DFT results

Calculations on substitutional Mo on the Fe site (MoFe) in Ni3FeB4 (Pm) (1 out of 4) with PBEsol yield a lattice constant a of 3.950 Å, a lattice constant b of 2.971 Å, a lattice constant c of 5.725 Å, a mean distance from the doped site to its 7 nearest neighbours of 2.202 Å and a change in volume per atom of 2.507 %.

With r2SCAN, we obtain for substitutional Cl on the O site (ClO) (next to 3 In and 1 Zn) in In4ZnCdO8 (I-4m2) (1 out of 16) a lattice constant a of 6.518 Å, a lattice constant c of 9.230 Å, a mean distance from the doped site to its 4 nearest neighbours of 2.610 Å and a change in volume per atom of 4.348 %.

Calculations on zabuyelite (lithium carbonate) (C2/c) with PBE yield a lattice constant a of 8.373 Å, a lattice constant b of 5.016 Å and a lattice constant c of 6.320 Å. Experimentally, it has a = 8.345, b = 4.975, c = 6.16 Å (4 K, neutron powder diffraction, on the paper's own axes).

With PBE, we obtain for substitutional Sb on the Sn site (SbSn) in Cu2FeSnS4 (CFTS) (Fmm2) (1 out of 4) a lattice constant a of 7.763 Å, a lattice constant b of 7.769 Å, a lattice constant c of 10.71 Å, a mean distance from the doped site to its 4 nearest neighbours of 2.594 Å and a change in volume per atom of 0.694 %.